hexagonal Laves phase MgIr2: calculated and measured properties

Volume: calculated: PBEsol 16.02 Å³/atom; r2SCAN 16.16 Å³/atom; revTPSS 16.03 Å³/atom; MACE-MPA-0 (machine-learned potential) 16.35 Å³/atom; r²SCAN+rVV10 16.03 Å³/atom; PBE 16.51 Å³/atom | lab: 16.17 Å³/atom (diffraction)
Lattice constant a: calculated: r2SCAN 5.164 Å | lab: 5.169 Å (diffraction)
Lattice constant c: calculated: r2SCAN 8.396 Å | lab: 8.385 Å (diffraction)